When LiLa2AuO2Te2 [P-4m2] is calculated with DFT-PBEsol, the hole conductivity effective mass (directional harmonic mean) is 0.364 m_e, the shear modulus (VRH average) is 32.19 GPa, the Hill Young's modulus EH is 83.30 GPa, the c11 is 130.8 GPa and the c12 is 49.01 GPa.
When Pd6AgAu3In2 [Cm] is calculated with DFT-r2SCAN, the cell volume per atom is 16.5 Å³ per atom.
We ran DFT-HSE06 on orthorhombic AgCuY2 [Amm2, #38] (remark: without LO-TO splitting) and found that its highest-frequency Γ mode without LO–TO splitting is 161 cm^-1.
We ran r2SCAN+SOC on monoclinic C2GeSn3 [Cm, #8] and found that its cell volume per atom is 19.6 Å³ per atom.
When ZnMoN2 [P63/mmc] (-1.5% biaxial strain in the (10-10) plane) is calculated with DFT (LDA), the cell volume per atom is 9.3 Å³ per atom.
When Ba2LaRuO6 [R-3] (+2% uniaxial strain along [11-20], other dimensions held) is calculated with DFT-HSE06 (remark: not the ground state), the calculated Eg is 2.21 eV.
We ran DFT (LDA) on cubic MgO4Y2 [Fd-3m, #227] (remark: doubtful: it includes the strain energy of another functional's geometry) and found that its formation enthalpy is -3.55 eV atom⁻¹.
We ran DFT-PBEsol on monoclinic Cu3LiO2 [P2, #3] and found that its cell volume per atom is 12.3 Å³ per atom.
In experiments on TiGe2 (Fddd), the volume is 15.97 Å³/atom (diffraction). When TiGe2 [P6222] is calculated with r2SCAN+SOC, the cell volume per atom is 15.8 Å³ per atom.
We ran DFT-PBEsol on monoclinic PbSi5Sn2 [Cm, #8] and found that its B0 is 63 GPa.
When Hf2TiS6 [P-3m1] (+1% biaxial strain in the (0001) plane) is calculated with HSE06+D3 (remark: without LO-TO splitting), the highest-frequency Γ mode without LO–TO splitting is 365 cm^-1.
When PbPtO4 [I41md] (on the lattice of SnPtO4) is calculated with DFT-HSE06, the calculated Eg^dir is 2.505 eV.